{"formula": "BiSbTe3", "sg": "R-3m, rhombohedral", "case": "2D sheet, 3 layers", "xc": "r²SCAN+D4", "mean electron effective mass [electron masses]": 0.10}
{"formula": "Hg6Au2SO3", "sg": "Pmm2, orthorhombic", "xc": "PBE+D3(BJ)", "formation energy [eV per atom]": -0.02}
{"formula": "TiGeSi", "sg": "C2/c, monoclinic", "case": "(001) surface, 4.3 Å film", "xc": "PBEsol", "work function [eV]": 4.00}
{"formula": "Ga2FeF9", "sg": "P-3m1, trigonal", "xc": "PBE", "largest spin moment on one atom [μB]": 4.181}
{"formula": "ordered Sn0.375Ge0.625", "sg": "R3m, rhombohedral", "case": "neutral F in an interstitial position (F_{i}), 32-atom cell, Ge-rich", "xc": "PBEsol", "formation energy [eV]": -2.23}
{"formula": "Ca2As", "sg": "I4/mmm, tetragonal", "xc": "PBE", "lattice constant a [Å]": 4.580, "lattice constant c [Å]": 15.86, "density [g/cm³]": 3.095, "mean distance to the nearest neighbour [Å]": 3.014, "shortest distance between two atoms [Å]": 2.958, "measured": "a = 4.63, c = 15.56 Å (tetragonal)"}
{"formula": "ordered In0.5Ga0.5N", "sg": "Cm, monoclinic", "xc": "r²SCANh+D4", "computed band gap [eV]": 1.46, "measured": "In0.5Ga0.5N (alloy, wurtzite, P63mc): band gap = 1.75 eV (film, 295 K, optical absorption)"}
{"formula": "ThSi2 (thorium disilicide)", "sg": "I41/amd, tetragonal", "case": "neutral Th vacancy (V_{Th}), 30-atom cell, Th-rich", "xc": "PBEsol", "formation energy [eV]": 3.98}